First-principles data

Q: What does PBE give for gamma-Nb4N3 in I4/mmm, no. 139 ((110) in-plane biaxial strain of +0.75%)?
A: The near-Fermi-level density of states (DOS, window half-width ≈ 0.2 eV) is 0.412 states/eV per atom, the energy relative to the unstrained structure is 2.064 meV atom⁻¹ and the mean in-plane stress (negative in compression) is 3.783 GPa.

Task: estimate the MACE-MPA-0 (machine-learned potential) result for lutetium niobate in Cmmm, no. 65 (remark: without LO-TO splitting).
Answer: highest-frequency Γ mode without LO–TO splitting 755 1/cm

Q: What does PBEsol give for BaSrHfTiO6 in F-43m (at 15 GPa)?
A: The cell volume per atom is 12.3 A^3/atom.

Q: What does LDA give for GeC3O8 in C2, no. 5 ((001) in-plane biaxial strain of +1.5%)?
A: The electron band mass is 0.90 m₀.

In experiments on Ga2O3 (C2/m), the shear modulus is 79.9 GPa (single crystal, resonant ultrasound spectroscopy). In experiments on Ga2O3 (β, C2/m), the Young's modulus is 228 GPa (single crystal).
Task: estimate the PBE result for gallium oxide in P-3m1, no. 164.
Answer: VRH shear modulus G 14.48 GPa, E_Hill 39.70 GPa, elastic stiffness coefficient c11 227.0 GPa, elastic stiffness coefficient c12 187.1 GPa and elastic stiffness coefficient c13 6.99 GPa

When WSSe (P3m1) is measured, the optical gap is 1.84 eV (film, 1 layer, photoluminescence band centre).
Q: What does PBE+D3(BJ) give for WSSe in P-3m1, no. 164 (ordered, space group P-3m1, 0% unlike pairs)?
A: The calculated band gap is 0.86 eV.

Q: What does PBEsol give for dicesium trisulfide in Cmc21, no. 36?
A: The shear sound speed (polycrystalline) is 1.342 km s⁻¹ and the Debye temperature from elastic wave velocities is 138.7 K.

Measurements on Zr (P63/mmc) find a volume of 23.28 Å³/atom (diffraction).
Task: estimate the PBE result for hexagonal close-packed zirconium.
Answer: cell volume per atom 23.4 A^3/atom

Q: What does PBEsol give for LuInTa2O8 in P2, no. 3 ((001) in-plane biaxial strain of +1.5%)?
A: The electron band mass is 2.02 m₀.

Task: estimate the MACE-MPA-0+D3(BJ) (machine-learned potential) result for HfZrSi2O8 in P2, no. 3.
Answer: heat of formation -3.13 eV per atom

Measurements on MoAlB (Cmcm) at ambient pressure find a volume of 11.61 Å³/atom (diffraction).
Q: What does PBEsol give for MoAlB MAB phase (at 15 gigapascals)?
A: The cell volume per atom is 10.8 A^3/atom.

Q: What does LDA give for Co3NiSi8 in R-3m, no. 166 (+0.5% [11-20] uniaxial strain)?
A: The near-Fermi-level density of states (DOS, window half-width ≈ 0.4 eV) is 0.283 states/eV per atom.

Task: estimate the PBE result for YSc2InN4 in I-4m2, no. 119.
Answer: elastic stiffness coefficient c13 108.4 GPa, elastic stiffness coefficient c33 307.8 GPa, elastic stiffness coefficient c44 130.7 GPa, Poisson's ratio (Voigt–Reuss–Hill average) 0.225, polycrystalline longitudinal sound velocity 7.612 km s⁻¹ and shear sound speed (polycrystalline) 4.536 km s⁻¹

Q: What does PET-OMat-S+D3(BJ) (machine-learned potential) give for CsRbPb2Cl6 in P4/mmm, no. 123?
A: The cell volume per atom is 36.1 A^3/atom.

Q: What does PBEsol give for IrNi5Cu2Al8 in Cmmm, no. 65 (+1.2% [100] uniaxial strain)?
A: The cell parameter a is 5.897 Å, the b-axis length is 8.168 Å, the c is 8.157 Å, the crystallographic density D_x is 7.004 g/cm3, the average nearest-neighbor distance is 2.498 Å and the minimum first-shell coordination distance d_min of Ni is 2.462 Å.

Q: What does r²SCAN give for C54 titanium disilicide (under biaxial strain of +3% in the (010) plane, other dimensions fixed)?
A: The near-Fermi-level density of states (DOS, window half-width ≈ 0.2 eV) is 0.366 states/eV per atom, the energy relative to the unstrained structure is 33.81 meV atom⁻¹ and the mean in-plane stress (negative in compression) is 11.92 GPa.

Task: estimate the PBEsol result for GaAlAs2 in Cm (+1.5% uniaxial strain along [100]).
Answer: distance from Ga to its farthest first-shell neighbor 2.487 Å and average transverse strain -0.306 %

Q: What does PBE give for Li4SnH4 in I4/m?
A: The near-Fermi-level density of states (DOS, window half-width ≈ 0.2 eV) is 0.159 states/eV per atom.

Q: What does GW (G0W0 from LDA) give for tetragonal lead titanate in P4mm, no. 99 ((100) in-plane biaxial strain of +1.2%)?
A: The calculated band gap is 3.55 eV.

Q: What does PBEsol give for ordered PdGe0.5Si0.5 in Pmc21, no. 26 (+2% strain along the [001] axis, no transverse cell relaxation)?
A: The average nearest-neighbor distance is 2.466 Å, the minimum first-shell coordination distance d_min of Pd is 2.433 Å and the distance from Pd to its farthest first-shell neighbor is 2.973 Å.

Experimentally, TiO2 (anatase, I41/amd) has a band gap of 3.2 eV.
Q: What does HSE03 give for titanium dioxide in P6422, no. 181?
A: The calculated band gap is 4.82 eV.

Q: What does PBEsol give for Hf3C2 in P63/mmc, no. 194 (at 1.5 gigapascals)?
A: The cell volume per atom is 14.8 A^3/atom.

Task: estimate the PBE result for ordered GaP0.5As0.5 in Pm, no. 6 ((010) in-plane biaxial strain of -1.2%).
Answer: directionally averaged hole effective mass (harmonic mean) 0.133 m₀, energy relative to the unstrained structure 3.210 meV atom⁻¹ and mean in-plane stress (negative in compression) -1.901 GPa

Q: What does PBEsol give for Na3LiZn2S4 in Imm2, no. 44 (+2.4% strain along the [100] axis, no transverse cell relaxation)?
A: The energy relative to the unstrained structure is 2.718 meV atom⁻¹ and the σ_uniaxial (tensile > 0) is 1.922 GPa.

Q: What does GFN1-xTB (tight binding) give for ordered Sn0.4375Ge0.125Si0.4375 in P3m1, no. 156 (at 3 gigapascals)?
A: The cell volume per atom is 25.6 A^3/atom.

Q: What does PBEsol give for Ga3AlAs3Sb in Cm, no. 8 (+1.6% strain along the [001] axis, no transverse cell relaxation) (remark: doubtful: the gap is so narrow that the bands may be inverted)?
A: The electron band mass is 0.03 m₀.

Task: estimate the PBEsol result for LiTiWO5 in Amm2, no. 38 (+0.75% [001] uniaxial strain) (remark: doubtful).
Answer: near-Fermi-level density of states (DOS, window half-width ≈ 0.4 eV) 0.297 states/eV per atom

Task: estimate the PBE+U result for PZT 50/50 in Fm-3m, no. 225.
Answer: directionally averaged hole effective mass (harmonic mean) 0.464 m₀

Q: What does GFN1-xTB (tight binding) give for ordered InP0.5As0.5 in P3m1, no. 156?
A: The bulk modulus K is 61 GPa.

Q: What does SevenNet-l3i5 (machine-learned potential) give for Ti3V3C4Si2 in P3m1, no. 156?
A: The cell volume per atom is 11.3 A^3/atom.

Task: estimate the PBEsol result for FeMnGe in P63/mmc, no. 194.
Answer: net magnetization 1.49 μB/atom

Q: What does rev-vdW-DF2 give for B4N3P in P-6m2, no. 187 (remark: without LO-TO splitting)?
A: The highest-frequency Γ mode without LO–TO splitting is 1646 1/cm.